DFT results

YAl2B2N5 (Imm2); hybrid DFT (HSE06); density 4.145 g/cm³; mean distance to the nearest neighbour 1.724 Å; lattice constant a 2.935 Å; lattice constant b 14.49 Å; lattice constant c 4.419 Å; mean distance from the Y site to its 4 nearest neighbours 2.191 Å
WAu3 (Pmmm); DFT (r2SCAN); density 18.97 g/cm³; mean distance to the nearest neighbour 2.789 Å; lattice constant a 2.789 Å; lattice constant b 4.038 Å; lattice constant c 6.021 Å; mean distance from the Au site to its 12 nearest neighbours 2.897 Å
Ru4PtNi (Cmmm); DFT-PBEsol; density 13.76 g/cm³; mean distance to the nearest neighbour 2.598 Å; lattice constant a 3.743 Å; lattice constant b 11.34 Å; lattice constant c 3.741 Å; mean distance from the Ru site to its 12 nearest neighbours 2.642 Å
Au4In7Pd (P-43m); DFT (r2SCAN); density 10.28 g/cm³; mean distance to the nearest neighbour 2.811 Å; lattice constant a 6.498 Å; mean distance from In to its 4 nearest neighbours 2.815 Å; mean distance from Pd to its 4 nearest neighbours 2.807 Å
AgInSn (Ima2); DFT (r2SCAN); density 8.217 g/cm³; mean distance from In to its 15 nearest neighbours 3.401 Å; mean distance from Sn to its 15 nearest neighbours 3.402 Å
BaSrCu4O4 (I-4m2); DFT-PBEsol; density 5.913 g/cm³; mean distance to the nearest neighbour 1.965 Å; lattice constant a 5.561 Å; mean distance from Ba to its 6 nearest neighbours 2.716 Å; mean distance from Sr to its 6 nearest neighbours 2.666 Å
InPd2Cu (Fm-3m); DFT (r2SCAN); density 10.63 g/cm³; mean distance to the nearest neighbour 2.707 Å; lattice constant a 6.253 Å; mean distance from the In site to its 8 nearest neighbours 2.707 Å
TaHf2W3 (P4/mmm); DFT (r2SCAN); density 16.92 g/cm³; mean distance to the nearest neighbour 2.825 Å; lattice constant a 3.269 Å; lattice constant c 10.01 Å; mean distance from the Hf site to its 8 nearest neighbours 2.883 Å
LuIn2Te2S2 (Cm); DFT (r2SCAN); density 6.127 g/cm³; mean distance to the nearest neighbour 2.756 Å; lattice constant a 13.58 Å; lattice constant b 4.058 Å; lattice constant c 7.214 Å; β of the conventional cell 99.12 °
MoCoNi2Al2 (I4/mmm); DFT-PBEsol; density 7.561 g/cm³; mean distance to the nearest neighbour 2.480 Å; lattice constant a 3.832 Å; lattice constant c 19.52 Å; mean distance from Ni to its 13 nearest neighbours 2.614 Å; mean distance from Co to its 13 nearest neighbours 2.634 Å
trigonal lithium hexafluorozirconate; DFT (r2SCAN); density 3.692 g/cm³; mean distance to the nearest neighbour 2.007 Å; lattice constant a 4.951 Å; lattice constant c 4.641 Å; mean distance from the Zr site to its 6 nearest neighbours 2.024 Å [observed: a = 4.973, c = 4.658 Å (diffraction)]
KCdSb (P63/mmc); DFT (r2SCAN); density 4.377 g/cm³; mean distance to the nearest neighbour 3.122 Å; lattice constant a 4.830 Å; mean distance from the Cd site to its 3 nearest neighbours 2.789 Å